Simulation summary

Calculations on Hf$_{2}$GeN in No. 194 with SevenNet-0 (machine-learned potential) yield an average volume per atom of 15 Å3/atom.
With HSE06, we obtain for PbFe$_{2}$I$_{6}$ in No. 12 (keeping the PbMn$_{2}$I$_{6}$ lattice) a computed energy band gap of 2.9 eV.
Calculations on CdCN2 in R-3m (+0.5% biaxial strain in the (0001) plane) with rev-vdW-DF2 yield a computed smallest valence-to-conduction band gap at the same k-point of 2.227 eV.
Calculations on PdPt5Ag2 in Immm (-0.8% uniaxial strain along [001]) with PET-OMat-S (machine-learned potential) (remark: without LO-TO splitting) yield a top zone-centre optical mode of 209 cm⁻¹.
Calculations on Sr2PdAgN in P4/mmm with HSE03 yield a DOS within ~0.2 eV of E$_{F}$ of 0.406 states/eV per atom.
With r²SCAN+D4, we obtain for gamma-InSe in R3m (-1.2% biaxial strain in the (0001) plane) an average volume per atom of 29 Å3/atom.
Calculations on NaAgPo in P4/nmm with SOGGA (remark: without LO-TO splitting) yield a top zone-centre optical mode of 142 cm⁻¹.
With MACE-MPA-0 (machine-learned potential), we obtain for Y$_{2}$PtZn in No. 123 a heat of formation of -0.8 eV atom⁻¹.
Calculations on BaRuCuGe2 in I-4m2 with r2SCAN yield a heat of formation of -0.4 eV atom⁻¹.
Calculations on K$_{2}$SeI$_{4}$ in No. 139 (under +2.25% shear between [001] and [110]) with r2SCAN (remark: without LO-TO splitting) yield a top zone-centre optical mode of 142 cm⁻¹.
With PET-OMat-S (machine-learned potential), we obtain for Ga$_{7}$P$_{3}$N$_{2}$Sb$_{2}$ in No. 160 a heat of formation of -0.1 eV atom⁻¹.
Calculations on Ta$_{2}$Co$_{3}$Cu in No. 166 with AM05 yield a computed energy band gap of 0.0 eV.
With LDA, we obtain for Zn$_{3}$CdSSe$_{2}$Te in No. 8 (remark: doubtful: it includes the strain energy of another functional's geometry) a heat of formation of -0.6 eV atom⁻¹.
Calculations on Ag$_{2}$Au$_{2}$TeSe in No. 35 with MACE-MPA-0+D3(BJ) (machine-learned potential) yield a Debye temperature from elastic constants of 133.8 K.
Calculations on Mg$_{4}$Mn$_{4}$Si$_{3}$Ge in No. 107 with r2SCAN (remark: not the ground state; doubtful: the cells may be in different spin or electronic states, so their differences needn't come from the stated change) yield a DOS within ~0.4 eV of E$_{F}$ of 0.516 states/eV per atom, a spin polarization P close to the Fermi level of -14.97 % and a max. atomic spin moment m$_{s}$ of 2.668 μ_B.
With PBEsol, we obtain for ZnV$_{2}$O$_{6}$ in No. 5 (biaxial ε$_{∥}$ = +0.75%, (100) plane) an ε(0) of 13. In the lab, unstrained ZnV2O6 (C2/m) shows a static permittivity of 14.6 (polycrystal, microwave dielectric measurement).